Computed values

With GLLB-SC, we obtain for yttria [P2<sub>1</sub>/m, #11] a calculated band gap of 5.86 eV. As measured, Y2O3 (Ia-3) has a band gap of 5.6 eV (approximate value). Calculations on NaCoF<sub>4</sub> [Cmmm, #65] ((001) plane strained biaxially by -1.5%) with GGA-PBEsol yield a calculated band gap of 0.43 eV. With GW (G₀W₀@PBE), we obtain for BST50 [P4mm, #99] a calculated band gap of 3.36 eV. In experiments on Ba0.5Sr0.5TiO3 (alloy, Pm-3m), the optical gap is 3.96 eV (film). Calculations on iron monosilicide [P6<sub>3</sub>/mmc, #194] (initial structure: wurtzite) with GGA-PBE yield a calculated band gap of 0.00 eV. Experiment gives FeSi (B20 cubic chiral, P213) a band gap of 0.06 eV (single crystal, electrical resistivity). Calculations on CuPt-ordered GaAlAs2 [R3m] (-2.25% uniaxial strain along [0001]) with HSE03 yield a calculated band gap of 1.47 eV. With HSE06@PBE, we obtain for ordered InTe$_{0.25}$Se$_{0.25}$S$_{0.5}$ [P3m1] a calculated band gap of 0.69 eV. Calculations on Li<sub>2</sub>NbTaO<sub>6</sub> [R3, #146] (fixed Li<sub>2</sub>NbBiO<sub>6</sub> cell) with HSE06@PBE yield a calculated band gap of 6.05 eV. With HSE06, we obtain for Y<sub>2</sub>CH<sub>2</sub> [I-4m2, #119] a calculated band gap of 1.05 eV.